Crystal	Symmetry	Case	Functional	Remark	Result	experiment
Ruddlesden-Popper TiSr2O4	-	-	derived from r²SCAN+rVV10, and from the RPA on the lowest face (on RPBE's orbitals, with r²SCAN+rVV10's relaxation)	-	Griffith toughness by the RPA 0.579 MPa √m	-
rhombohedral Sc3AsTe2	#166	-	r²SCAN+rVV10	-	density 5.49 g/cm³; energy above competing phases 6 meV/atom; cohesive energy 4.95 eV/atom; states at Fermi level 0.70 per eV per atom	-
cubic Hf-Co-Ag compound Hf4CoAg	#216	-	r2SCAN	-	bulk modulus 134 GPa	-
Pd3Te4	C2/m	face: (2 0 -1)	r2SCAN	on (20−1)	potential of zero charge in r2SCAN 0.20 V; double layer's capacitance in r2SCAN 12.6 μF/cm²	-
orthorhombic sodium silver selenide (Na3AgSe2)	#72	-	DD-r²SCANH with spin-orbit coupling	-	calculated band gap 3.68 eV	-
Ag24FeSb7O32	P1	-	HSEsol	-	formation energy -0.64 eV/atom	-
Ba2Nb2O7	C2/m	-	r2SCAN	-	formation energy -3.08 eV/atom	-
(0001)-oriented rhombohedral Sr-Rh-Sn compound Sr2Rh3Sn surface	#166	-	r2SCAN	-	surface energy 1.05 J/m2	-
monoclinic niobium telluride (Nb2Te3)	#12	-	r²SCAN+rVV10	-	volume 24.8 Å³/atom	-
3R-Nb2CS2	-	-	r²SCAN+D4	-	density 5.40 g/cm³; energy above competing phases 38 meV/atom; states at Fermi level 0.31 per eV per atom	-
Mg2Rh3Si	Cmmm	-	r2SCAN	-	shear modulus 92 GPa; Young's modulus 232 GPa	-
Sc16W15N48Te	R3	-	r²SCANh	-	net magnetic moment 0.00 μB/atom	-
(041)-oriented orthorhombic Y-Cu compound Y3Cu2 surface	#65	-	r2SCAN	-	surface energy 1.13 J/m2	-
orthorhombic zirconium aluminum carbide (Zr4AlC2)	#63	dilute Ge dopant	r2SCAN	-	heat of solution of Ge on C's site -0.30 eV; heat of solution of Ge on C's site at saturation 1.68 eV; change of volume by one atom of Ge on C's site 16.0 Å³	-
cubic manganese tin carbide (Mn3SnC)	#221	-	r2SCAN	-	largest atomic moment 3.04 μB; magnetisation 0.00 T; size of the spin polarisation at Fermi level 0.00 %; lead of parallel spins over the best other order -86 meV per magnetic atom	ordered moment 2.5 μB (cubic antiperovskite, for Mn, 6 K, neutron powder diffraction), saturation moment per atom 0.234 μB (cubic antiperovskite, powder, 5 K, SQUID magnetization)
spinel Ga2ZnO4	-	-	r2SCAN	-	net magnetic moment 0.00 μB/atom	-
Ti7GeNb8Sb8O48	P1	-	r²SCANh	-	calculated band gap with spin-orbit coupling 3.31 eV; density 5.50 g/cm³; energy above competing phases 13 meV/atom	-
β-Mg24Y5	-	-	r2SCAN	-	volume 24.5 Å³/atom	-
rhombohedral zirconium chloride (ZrCl)	#166	(0001) surface plane, slab: large	the study of adsorption in BEEF-vdW (on RPBE's structures)	-	spread of the adsorption energy of OOH over BEEF-vdW's ensemble 0.28 eV	-
rhombohedral lanthanum gallium selenide (La2Ga2Se)	#166	-	HSE06	-	calculated band gap 0.00 eV	-
trigonal Zr9C2N4	#165	-	r2SCAN	-	surface energy of the lowest termination of the easiest face 2.00 J/m²; work function of the lowest termination of the easiest face 3.07 eV	-
orthorhombic Li3BS3	#62	Li_i	r²SCAN+rVV10	-	binding energy of one added Li atom -0.26 eV; voltage for one added Li atom -0.26 V; volume that one added Li atom takes up -0.9 Å³; change of the cell's net moment with one Li atom added 1 μB	-
orthorhombic potassium indium antimonide (K3InSb2)	#72	H_i	r²SCAN+rVV10, against HSE06's band edges	-	formation energy of interstitial H⁺ at the valence-band top 0.56 eV	-
Cu2MgSnTe4	I-4	(213) surface	r2SCAN	may be polar	surface energy 0.41 J/m2	-
tetragonal cadmium zinc telluride (CdZnTe2)	#122	As_Te	the study of a defect (r²SCAN+rVV10, against HSE06's band edges)	-	defect's formation energy in mid-gap, under the growth that favours it 0.20 eV	-
trigonal titanium carbide (Ti3C2)	#164	spin polarization neglected	r2SCAN	-	density 4.61 g/cm³; cohesive energy 6.70 eV/atom; states at Fermi level 0.589 per eV per atom	-
tetragonal Sm-Zn-Al compound SmZn2Al2	#139	-	r2SCAN	-	volume 18.6 Å³/atom	-
tetragonal Tl2AsSe	#123	-	r2SCAN	-	density 9.05 g/cm³; energy above competing phases 247 meV/atom; cohesive energy 2.48 eV/atom; states at Fermi level 0.37 per eV per atom	-
Dy2SeS	R3m	-	r²SCAN+rVV10	4f moments left out	net magnetic moment 0.00 μB/atom	-
hexagonal lutetium selenide (Lu2Se)	#194	-	r2SCAN	with most of the surface rearranged	elongation of the equilibrium shape 1.21; flatness of the equilibrium shape 1; share of the equilibrium shape on its main form of face 64 %; mean surface energy of the equilibrium shape 0.92 J/m²; formation energy of a 5 nm particle -0.987 eV per atom; sphericity of the equilibrium shape 0.93	-
orthorhombic calcium scandium oxide (CaSc2O4)	#63	-	r2SCAN	-	density 3.89 g/cm³; energy above competing phases 16 meV/atom; cohesive energy 6.75 eV/atom	CaSc2O4 (Pnma): density 3.89 g/cm³
Cu2InAlSe2S2	P1	-	r2SCAN	-	density 4.78 g/cm³; energy above competing phases 42 meV/atom; cohesive energy 3.82 eV/atom	-